Within rMS-RPBEl, Al6TiNi3Pt2 (space group Amm2) is found to have a calculated band gap of 0.00 eV.

ordered Sc4.5In1.5N (space group P-3m1) was studied in PET-MAD-S 1.6 (machine-learned potential), where its elastic constant C44 equals 47.68 GPa, its Poisson's ratio (Hill average) equals 0.227, its longitudinal speed of sound in a polycrystal equals 5.676 km/s, its transverse speed of sound in a polycrystal equals 3.373 km/s and its elastic Debye temperature equals 414.9 K.

Within PBEsol, PdLa4O7 (space group C2/m) (ε_[100] = -4.5%, uniaxial) is found to have a volume of 14.9 Å³ per atom. Experiment gives unstrained PdLa4O7 (C2/m) a volume of 15.51 Å³/atom (diffraction).

Within MACE-MPA-0 (machine-learned potential), CrUBa2O6 (space group P4/mmm) (P4/mmm chemical order, 67% hetero-pairs) is found to have an energy relative to the Fm-3m order of 76.32 meV/atom.